strontium indium niobium oxide Sr₂InNbO₆ [P2₁/c], niobium monovacancy (VNb) / HSE06 hybrid DFT / transition level above valence band (+3/+2): 1.00 eV / transition level below conduction band (+3/+2): 4.28 eV
SrZrN₂(10-14) on an Ag₂GeS₃(100) substrate / r2SCAN+rVV10 / interface dipole: -1.97 eV
CaP₂N₄ [Cc] / r2SCAN meta-GGA / rms displacement at 298 K (N, a): 0.070 Å / rms displacement at 298 K (N, b): 0.078 Å / rms displacement at 298 K (N, c): 0.072 Å
Sr₃Au₂In intermetallic [P4/mmm], 197Au Mössbauer spectrum / r2SCAN meta-GGA / quadrupole splitting (Au): -0.17 mm/s / field gradient Vzz (Au): -1.59 ×10²¹ V/m² / field gradient's asymmetry (Au): 0.00
yttrium scandate [P6₃cm], cobalt incorporated on the scandium sublattice (CoSc), in the growth that favours it most / r2SCAN with HSE06 band edges / formation energy with Fermi level in mid gap: 0.53 eV
Sc₃Ru₂Ir intermetallic [P4/mmm], 193Ir Mössbauer spectrum / r2SCAN meta-GGA / quadrupole splitting (Ir): -0.49 mm/s / field gradient Vzz (Ir): -3.15 ×10²¹ V/m² / field gradient's asymmetry (Ir): 0.00
zirconium nickel platinum silicide Zr₂Ni₃PtSi₄ [P-4m2] / r2SCAN meta-GGA / field gradient Vzz (Pt): -8.51 ×10²¹ V/m² / field gradient's asymmetry (Pt): 0.00
La₄Si₂O₇S₃ [I4₁/amd], lanthanum monovacancy (VLa), site 16h at 0 0.01 0.34 / r2SCAN with HSE06 band edges / transition level above valence band (+2/+1): 0.03 eV
lithium thallium manganese chloride LiTl₂MnCl₆ [P-3m1] / HSE06 hybrid DFT / calculated band gap: 0.9 eV
C14H12F3NO4 [P-1] / r2SCAN+rVV10 shifted to the HSE06 gap / Abbe number: 9.3
Ag2MoO4 [Fd-3m], on the r2SCAN structure / G₀W₀@PBE / calculated least direct gap: 3.65 eV; vs observed: optical gap 3.38 eV (the highest of five samples, the lowest being 3.30 eV, at an unstated temperature, by diffuse reflectance, on a powder)
cesium lead chloride (110)/RbHgF₃(110) heterojunction / r2SCAN+rVV10 with HSE06 band edges (remark: this method missed its lab check) / conduction offset (film less substrate): 0.40 eV
cobalt titanium telluride CoTiTe₂ [Cmce] / r2SCAN + SOC / magnetic anisotropy constant: 1.37 MJ/m³ / magnetic anisotropy energy: 0.78 meV per magnetic atom
barium yttrium bismuth oxide Ba₂YBiO₆ [R-3], at 300 K / r2SCAN meta-GGA / frequency below which heat is carried (50%): 110 cm-1 / frequency below which heat is carried (90%): 300 cm-1
Ba2CoSbO6 [C2/m] / r2SCAN+U / electron mass (along b): 11 m_e
polar orthorhombic hafnium oxide [Pca2₁], interstitial fluorine atom (Fᵢ), in the growth that favours it most / r2SCAN with HSE06 band edges / formation energy with Fermi level in mid gap: 1.12 eV